Calculated properties

According to PBEsol, Pb2TeS (space group R-3m) (under uniaxial strain of +2% in the [11-20] direction) has a cell volume per atom of 29 Å3/atom. According to PET-MAD-S 1.6 (machine-learned potential), TaSrNO2 (space group C2/m) has a cell volume per atom of 13 Å3/atom. According to PET-MAD-S 1.6+D3(BJ) (machine-learned potential), BiSbSeTe2 (space group R3m) has a cell volume per atom of 32 Å3/atom. As measured, Sn (Fd-3m) at ambient pressure has a volume of 34.19 Å³/atom (diffraction). At the PBEsol level, Sn (space group Fd-3m) (at 8 GPa) shows a cell volume per atom of 30 Å3/atom. When unstrained HfSiO4 (I41/amd) is measured, the volume is 10.73 Å³/atom (diffraction). According to PBE, HfSiO4 (space group R-3m) ((0001) in-plane biaxial strain of -1.5%) has a cell volume per atom of 23 Å3/atom. According to PET-OMAD-S (machine-learned potential), HgSb3 (space group Pm-3m) has a cell volume per atom of 26 Å3/atom. At the BLYP level, ScMgS2I (space group I-4m2) ((001) in-plane biaxial strain of -1.5%) shows a cell volume per atom of 28 Å3/atom. At the PBE+D3(BJ) level, In2SeS (space group P-6m2) (ordered P-6m2 structure with 0% unlike-atom pairs) shows a cell volume per atom of 28 Å3/atom. According to PET-OMat-S (machine-learned potential), V2RuAuO7 (space group C2) has a cell volume per atom of 13 Å3/atom. According to PBE+D3(BJ), Cs2ZnS2 (space group Ibam) has a cell volume per atom of 32 Å3/atom. According to PBEsol, Ta2ScAlO8 (space group P2) (under uniaxial strain of +3% in the [001] direction) has a cell volume per atom of 11 Å3/atom. At the Stillinger-Weber (force field) level, Zn2SSe (space group R3m) (+1.2% uniaxial strain along [0001]) shows a cell volume per atom of 22 Å3/atom. As measured, Ni2SiO4 (Fd-3m) has a volume of 9.30 Å³/atom (296 K, diffraction). According to PBEsol, γ-Ni2SiO4 (ferromagnetic (001) sheets with alternating magnetization) has a cell volume per atom of 9 Å3/atom. According to PET-OMat-S (machine-learned potential), Ge5Si3 (space group R3m) has a cell volume per atom of 22 Å3/atom. According to PBE, delafossite CoPdO2 (space group R-3m) (under uniaxial strain of -1.2% in the [11-20] direction) has a cell volume per atom of 10 Å3/atom. At the PBE level, CuZnO2 (space group P3m1) shows a cell volume per atom of 12 Å3/atom.